Nb2Au2C in P-3m1 by r2SCAN -> E_f -0.4 eV atom⁻¹
AcPaHf2N4 in R-3m by r2SCAN -> incompressibility 202 GPa
CaCu5-type LaNi5 by r2SCAN -> shear elastic modulus 62 GPa, modulus of elasticity in tension 164 GPa; vs expt.: shear modulus = 59.2 GPa (ultrasound), Young's modulus = 162.8 GPa (0 K, resonant ultrasound)
(10-16)-oriented U4Zr5C9 surface in P-3m1 by r2SCAN -> electron work function 2.6 eV
GaVO4 in Cmcm by r2SCAN -> self-trapping energy EST of a hole 0.16 eV, hole polaron level above the VBM 0.94 eV
Zn4Ta2O9 in C2/c by HSE06 -> theoretical bandgap energy 5.2 eV
NiBe3 in Immm by r2SCAN -> E_f -0.3 eV atom⁻¹
LaO(NO3) in R32 by r2SCAN -> incompressibility 81 GPa
Lu3Ru2In in Cmcm by rev-vdW-DF2 -> E_f -0.4 eV atom⁻¹
Ti2SiC in P63/mmc by r2SCAN -> incompressibility 174 GPa
Hf2ZrGeO8 in I-42m by G0W0 from r²SCAN -> theoretical Eg,dir − Eg (G0W0, no excitonic effects) 0.06 eV
Mg16TcSb7N24 in Pm by r²SCANh (remark: the magnetic order is undecided) -> highest magnetic moment on any atom 0.91 μB, volume magnetization μ0M 0.04 T